Calculated properties

WMo (Cmmm), (010) facet, 18.0 Å thick layer; r²SCAN; density of states within about 0.2 eV of the Fermi energy: 0.590 states/eV per atom
Ga3AlN4 (P3m1), (11-20) facet, 8.0 Å thick layer; HSE06@PBE; electron affinity χ: 3.59 eV
Hf2V2CN3 (C2/m); GGA-PBEsol; Debye temperature derived from elastic moduli: 594.0 K
beta-V2O5, nanosheet, thickness of 2 layers; optB88-vdW; electron affinity χ: 7.53 eV [experiment: V2O5 (Pmmn): electron affinity 6.46 eV]
CuPt-ordered InAlP2 (R3m); HSE06@PBE; calculated direct band gap: 2.174 eV [experiment: In0.5Al0.5P (zincblende random alloy, F-43m): smallest direct gap 2.6 eV (film, low-temperature optical absorption)]
Sc2GaBAl4N8 (I-4m2); GGA-PBEsol (remark: doubtful: the cell and its end members may not have kept one structure); ScGaAl2N4–ScBAl2N4 mixing energy (P-42m endmembers as reference): 35.24 meV per atom
SnSi3Ge4 (P-43m); GFN1-xTB (tight binding); atomic volume: 24.1 Å^3/atom
Sn2CuO3 (P4/nmm), nanosheet, thickness of 2 layers; rev-vdW-DF2; energy of cleavage: 0.42 J/m2
MoSn3S8 (R-3m), aluminum incorporated on the tin sublattice (Al_Sn), 1-in-6 replacement; LDA (remark: doubtful); density of states within about 0.4 eV of the Fermi energy: 0.406 states/eV per atom
AlInB4N6 (Cm); GGA-PBE; avg. distance from Al to its 3 NNs: 1.811 angstrom; avg. distance from In to its 3 NNs: 2.192 angstrom
NaLiTaNbO6 (R3); rSCAN (remark: doubtful: it includes the strain energy of another functional's geometry); NaLiNb2O6–NaLiTa2O6 mixing energy (R3 endmembers as reference): 3.065 meV per atom
SrCu2Ga (R-3m), (11-20) facet, 4.2 Å thick layer; GGA-PBEsol; calculated band-gap energy: 0.00 eV
T2-V5B2Si; GGA-PBEsol; lattice parameter a: 5.740 angstrom; cell parameter along the c axis: 10.68 angstrom; density: 5.745 g/cm^3; average distance from each atom to its closest neighbor: 2.172 angstrom; avg. distance from Si to its 10 NNs: 2.494 angstrom [experiment: a = 5.81, c = 10.79 Å (diffraction)]
galena (PbS), (110) facet, 10.6 Å thick layer; r²SCAN; E_vac − E_VBM: 4.47 eV [experiment: PbS (Fm-3m): ionisation energy 5 eV (photoemission threshold)]
Sn4AsP3 (Pm-3m); GGA-PBEsol; calculated band-gap energy: 0.00 eV
PdNi (R-3m), (10-11) facet, 9.3 Å thick layer; GGA-PBE; total magnetic moment per atom: 0.52 μB per atom
zinc-blende InP (F-43m), cadmium incorporated on the indium sublattice (Cd_In), 1-in-16 replacement; revPBE+D3(BJ) (remark: doubtful: it includes the strain energy of another functional's geometry); substitution energy: 1.10 eV
BaSrCu4O4 (I-4m2); WC; calculated band-gap energy: 1.60 eV
RuIr (P4/mmm), (110) facet, 7.6 Å thick layer; GGA-PBEsol; average distance from each atom to its closest neighbor: 2.579 angstrom; height difference between the highest and lowest nuclei in the film: 5.544 angstrom; shortest nearest-neighbor distance: 2.570 angstrom
CdZnO2 (P3m1), Sn substituting for Cd (site 2 of 3), 1 in 12; GGA-PBE; lattice parameter a: 3.438 angstrom; cell parameter along the c axis: 17.08 angstrom; ⟨d⟩ from the doped site to its 4 NNs: 2.102 angstrom; relative change in mean atomic volume: 0.455 %
Hf3ZrSn4S16 (P2/m); GGA-PBEsol; enthalpy of formation: -0.95 eV/atom
ZnInAlO4 (R3m), neutral vacant aluminum site (Va_Al), pure-element reservoirs, 49-atom supercell; GGA-PBE; formation enthalpy: 10.49 eV
SmScIr4 (F-43m); MACE-MPA-0 (machine-learned potential); atomic volume: 17.8 Å^3/atom
Ga2TeSe, sheet; PBEsol+SOC (remark: doubtful); electron affinity χ: 3.94 eV
NbRu2Ti (Fm-3m); r²SCAN (remark: doubtful: it includes the strain energy of another functional's geometry); enthalpy of formation: -0.50 eV/atom
Co2Cu (P-3m1), (11-20) facet, 4.9 Å thick layer; GGA-PBEsol; γ_surf: 2.54 J/m2
ZnHgTe2 (R3m); GGA-PBE; enthalpy of formation: -0.29 eV/atom
Hf2TiN3 (Immm), (001) facet, 18.7 Å thick layer; GGA-PBEsol; average distance from each atom to its closest neighbor: 2.158 angstrom; height difference between the highest and lowest nuclei in the film: 16.99 angstrom; shortest nearest-neighbor distance: 2.046 angstrom
RhPd, thin (110)-oriented layer, slab thickness ca. 8 Å, Miller indices {100} in the underlying cubic lattice, Ag substitution at the outermost Pd positions; WC; density of states within about 0.2 eV of the Fermi energy: 1.684 states/eV per atom
HfTiSi4 (F222); GGA-PBE; lattice parameter a: 4.935 angstrom; unit-cell parameter b: 8.451 angstrom; cell parameter along the c axis: 8.773 angstrom; density: 6.148 g/cm^3; average distance from each atom to its closest neighbor: 2.597 angstrom; shortest nearest-neighbor distance: 2.579 angstrom
ZnS (Cm), neutral sulfur self-interstitial (S_i), in the zinc-rich limit, using a cell of 30 atoms; GGA-PBEsol; formation enthalpy: 3.92 eV
SbAsI6 (R3); PBE+D3(BJ); orientationally averaged electronic relative permittivity εr,∞: 8.144; long-wavelength index of refraction (isotropic average): 2.854